Calculated properties

## NaSr2SiI in P4mm
HSEsol results
calculated direct band gap: 0.241 eV

## Sr2HfRuO6 in P4/mbm, -2% (001) biaxial strain
DFT (LDA) results
atomic volume: 11.9 Å3/atom

## Bi2O2Se in I4/mmm, uniaxial strain ε = +0.75% along [001]
DFT-PBE results
atomic volume: 19.2 Å3/atom
measured: unstrained Bi2O2Se (I4/mmm): volume 18.49 Å³/atom (diffraction)

## WTiSSe3 in P3m1
PBE+D3(BJ) results
unit-cell parameter a: 3.323 Å
c: 12.38 Å
ρ_calc: 7.021 g/cm^3
mean nearest-neighbour distance: 2.498 Å